First-principles data

crystal & space group & expt. & theory & remark & ΔEf [eV per atom] \\
\hline
TiSn2SiO8 & P3m1 & - & DFT (PBEsol) & - & -2.07 \\
ordered Sn₀.₅Ge₀.₅O₂ & Pmn2₁ & - & SCAN & doubtful: it includes the strain energy of another functional's geometry & -1.84 \\
GaInO3 & R-3 & - & MACE-MPA-0+D3(BJ) (machine-learned potential) & - & -1.92 \\
Al₂AsGa₃InN₅ & P3 & - & DFT (PBEsol) & - & -0.59 \\
As₂FeKNi & I4̄m2 & - & MACE-MPA-0 (machine-learned potential) & - & -0.35 \\
HfSiO4 & P63mc & HfSiO4 (I41/amd): formation enthalpy -2050 kJ/mol (powder, 298 K, drop solution calorimetry) & MACE-MPA-0+D3(BJ) (machine-learned potential) & - & -3.15 \\
CaF2-type NiSi₂ & - & formation enthalpy -94.2 kJ/mol (298 K) & DFT (PBE) & doubtful: it includes the strain energy of another functional's geometry & -0.34 \\
Ti2Si3C5 & P3m1 & - & SevenNet-0 (machine-learned potential) & - & -0.26 \\